Computed values

Task: estimate the MACE-MPA-0 (machine-learned potential) result for RhHfGe [P-62m] (2 GPa).
Answer: volume per atom 16 A^3/atom

Q: What does CHGNet 0.3.0+D3(BJ) (machine-learned potential) give for WSeS [P-6m2]?
A: The volume per atom is 19 A^3/atom.

Q: What does rVV10 give for CrSe₂ [P6₃/mmc] (biaxial ε_∥ = +2%, (0001) plane)?
A: The volume per atom is 20 A^3/atom.

Task: estimate the LAK result for VMg₄N₄ [P-43m] (spin polarisation off).
Answer: volume per atom 12 A^3/atom

Task: estimate the PET-OMat-S (machine-learned potential) result for In5GaNAs5 [Cm] (+1.5% uniaxial strain along [001]).
Answer: volume per atom 26 A^3/atom

Q: What does GGA-PBEsol give for AuY₂O₄ [I4/mmm]?
A: The volume per atom is 13 A^3/atom.

Q: What does SevenNet-l3i5+D3(BJ) (machine-learned potential) give for SnZnO₂ [P4mm]?
A: The volume per atom is 16 A^3/atom.

Task: estimate the PET-OMat-S (machine-learned potential) result for Pb₄C₃Ge [P-4m2] (2 GPa).
Answer: volume per atom 22 A^3/atom

Task: estimate the EAM (force field) result for AgMo₅ [P2/m] (uniaxial strain ε = +2% along [001]).
Answer: volume per atom 16 A^3/atom

Q: What does PET-OMat-S (machine-learned potential) give for cubic NbC (biaxial ε_∥ = -2.4%, (001) plane)?
A: The volume per atom is 11 A^3/atom.
In experiments on unstrained NbC (Fm-3m), the volume is 11.16 Å³/atom (diffraction).

Task: estimate the GGA-PBEsol result for AlIn₅P₆ [Cm] (uniaxial strain ε = +1.5% along [001]).
Answer: volume per atom 25 A^3/atom

Q: What does LDA give for NiMnP₂S₆ [C2] (biaxial ε_∥ = -1.2%, (001) plane)?
A: The volume per atom is 17 A^3/atom.

Task: estimate the GGA-PBE result for AlAg₂Co [P3m1] (opposite spins on successive (0001) layers).
Answer: volume per atom 15 A^3/atom

Task: estimate the GGA-PBEsol result for rock salt YAs [Fm-3m].
Answer: volume per atom 24 A^3/atom
When it is measured, the volume is 24.21 Å³/atom (diffraction).

Task: estimate the CHGNet 0.3.0 (machine-learned potential) result for NaZnF3 [Pnma] (+3% biaxial strain in the (001) plane).
Answer: volume per atom 13 A^3/atom
Experiment gives unstrained NaZnF3 (Pnma) a volume of 11.72 Å³/atom (293 K, diffraction).

Task: estimate the MACE-MPA-0 (machine-learned potential) result for rhombohedral Sb [R-3m].
Answer: volume per atom 32 A^3/atom
Measurements on it find a volume of 29.99 Å³/atom (78 K, diffraction).

Task: estimate the GGA-PBE result for GeSiC2 [P3m1].
Answer: volume per atom 11 A^3/atom

Task: estimate the MACE-MPA-0 (machine-learned potential) result for Ni₆TaHf [P-6m2] (biaxial ε_∥ = +2%, (11-20) plane).
Answer: volume per atom 13 A^3/atom

Task: estimate the GGA-PBE result for chalcopyrite InCuTe₂.
Answer: volume per atom 31 A^3/atom
As measured, it has a volume of 29.33 Å³/atom (diffraction).

Q: What does GGA-PBEsol give for ZnCd₃S₄ [P-43m]?
A: The volume per atom is 23 A^3/atom.

Q: What does rigid-ion Morse (force field) give for TiSi₂O₆ [C222] (biaxial ε_∥ = -1%, (001) plane)?
A: The volume per atom is 15 A^3/atom.

Q: What does r²SCAN give for GeSi₃C₃Sn [Pm] (uniaxial strain ε = -0.75% along [001])?
A: The volume per atom is 14 A^3/atom.

Task: estimate the SevenNet-l3i5 (machine-learned potential) result for Mn₂Ba₃O₈ [R-3m] (uniaxial strain ε = +0.5% along [0001]).
Answer: volume per atom 16 A^3/atom
Measurements on unstrained Mn2Ba3O8 (R-3m) find a volume of 15.53 Å³/atom (295 K, diffraction).

Task: estimate the PET-MAD-S 1.6 (machine-learned potential) result for AgWK₂Br₆ [Fm-3m].
Answer: volume per atom 31 A^3/atom